Simulation summary

Crystal, Space group, Case, Functional, Remark, Result, observed
BaPd2PAs, P4mm, +4.5% shear strain between [001] and [100], r2SCAN+rVV10, -, density of states within about 0.2 eV of the Fermi energy 0.315 states/eV per atom, -
Sn2RbPCl6, P4/mmm, "+2.4% biaxial strain parallel to (100), zero out-of-plane strain", PBE+D3(BJ), -, density of states within about 0.2 eV of the Fermi energy 1.471 states/eV per atom, -
CuTi, P4/nmm, biaxially strained by -1.5% in the (001) plane, LDA, -, density of states within about 0.2 eV of the Fermi energy 0.574 states/eV per atom; average Fermi velocity 4.132 10⁵ m/s; strain energy 3.603 meV/atom; average in-plane stress (σxx + σyy)/2 (tensile > 0) -2.708 GPa, -
Sn4AgAuNi4, Pm, -, LDA, -, density of states within about 0.2 eV of the Fermi energy 0.357 states/eV per atom, -
LuAuGe, P63mc, -0.75% uniaxial strain along [11-20], revPBE, doubtful, density of states within about 0.2 eV of the Fermi energy 0.147 states/eV per atom, -
Al2Ga2N3Sb, Pm, -, PBEsol+D3, -, density of states within about 0.2 eV of the Fermi energy 0.163 states/eV per atom, -
ZrSi2C3, P3m1, -, vdW-DF2, -, density of states within about 0.2 eV of the Fermi energy 0.310 states/eV per atom, -
SnSi4CGe4, Imm2, -, GFN1-xTB (tight binding), -, density of states within about 0.2 eV of the Fermi energy 0.100 states/eV per atom, -
WC-type molybdenum monophosphide, -, -, LAK, -, density of states within about 0.2 eV of the Fermi energy 0.339 states/eV per atom; average Fermi velocity 6.789 10⁵ m/s, -
NbTa4C5, I4/mmm, -, LDA, -, density of states within about 0.2 eV of the Fermi energy 0.328 states/eV per atom, -
tungsten mononitride, P6_3/mmc, biaxially strained by +1.5% in the (0001) plane, PBE, -, density of states within about 0.2 eV of the Fermi energy 0.330 states/eV per atom; strain energy 9.866 meV/atom; average in-plane stress (σxx + σyy)/2 (tensile > 0) 10.74 GPa, -
SnWS4, Cmmm, -, r2SCAN, -, density of states within about 0.2 eV of the Fermi energy 0.381 states/eV per atom, -
anti-CdI2-type disilver oxide, -, -, RPBE, -, density of states within about 0.2 eV of the Fermi energy 0.697 states/eV per atom; average Fermi velocity 3.089 10⁵ m/s, -
SnGaMn6, P-6m2, -, PBE, not the ground state, density of states within about 0.2 eV of the Fermi energy 1.198 states/eV per atom; spin polarisation of the electronic states near the Fermi level 13.19 %; largest on-site spin moment 1.850 Bohr magnetons, -
B2 NiAl, -, -, SCAN, -, density of states within about 0.2 eV of the Fermi energy 0.396 states/eV per atom; average Fermi velocity 7.609 10⁵ m/s, -
FePd, Pm-3m, lattice fixed to that of CoFe, PBE, -, density of states within about 0.2 eV of the Fermi energy 1.274 states/eV per atom; average Fermi velocity 3.159 10⁵ m/s; spin polarisation of the electronic states near the Fermi level -82.44 %; largest on-site spin moment 2.807 Bohr magnetons, "unstrained FePd (CuAu type, P4/mmm): ordered moment = 2.9 μB (for Fe, ordered state)"
PtTe2, P-3m1, -, LDA, -, density of states within about 0.2 eV of the Fermi energy 0.424 states/eV per atom; Drude plasma energy ħω_p averaged over directions 4.884 eV; in-plane Drude plasma frequency 5.054 eV; Drude plasma energy ħω_p along the c axis 4.524 eV; ⟨ρλ⟩ (orientational average) 15.79 10⁻¹⁶ Ω m²; basal-plane ρλ 15.32 10⁻¹⁶ Ω m², "plasma energy = 3.43 eV (in the basal plane, 10 K, Drude-Lorentz fit to infrared conductivity), plasma energy = 3.43 eV (in the basal plane, at 10 K, from infrared reflectivity, on a single crystal)"
elemental bismuth-IV, -, biaxially strained by -1% in the (001) plane, PBE, -, density of states within about 0.2 eV of the Fermi energy 0.577 states/eV per atom; strain energy 1.692 meV/atom; average in-plane stress (σxx + σyy)/2 (tensile > 0) -0.684 GPa, -
Cu4CoIrMoW, Amm2, biaxially strained by +0.5% in the (001) plane, PBEsol, -, density of states within about 0.2 eV of the Fermi energy 0.955 states/eV per atom; strain energy 0.621 meV/atom; average in-plane stress (σxx + σyy)/2 (tensile > 0) 1.592 GPa, -
SrRuO3, I4/mcm, +1% uniaxial strain along [110], PW91, -, density of states within about 0.2 eV of the Fermi energy 0.425 states/eV per atom; spin polarisation of the electronic states near the Fermi level -39.59 %; largest on-site spin moment 1.296 Bohr magnetons, "unstrained SrRuO3 (perovskite, Pnma): ordered moment = 1.4 μB (for Ru, neutron diffraction)"
hafnium(III) nitride, F-43m, -, optB88-vdW, -, density of states within about 0.2 eV of the Fermi energy 0.328 states/eV per atom; average Fermi velocity 7.270 10⁵ m/s, -
GeTiCSn, P3m1, -, PBEsol, -, density of states within about 0.2 eV of the Fermi energy 0.690 states/eV per atom; average Fermi velocity 2.755 10⁵ m/s, -
NiFeMn2, P4/mmm, "+1.5% biaxial strain parallel to (100), zero out-of-plane strain", PBEsol, doubtful, density of states within about 0.2 eV of the Fermi energy 1.438 states/eV per atom; average Fermi velocity 2.547 10⁵ m/s; strain energy 9.091 meV/atom; average in-plane stress (σxx + σyy)/2 (tensile > 0) 9.249 GPa, -
Al5CoWTi, P4/mmm, -, WC+SOC, -, density of states within about 0.2 eV of the Fermi energy 0.719 states/eV per atom, -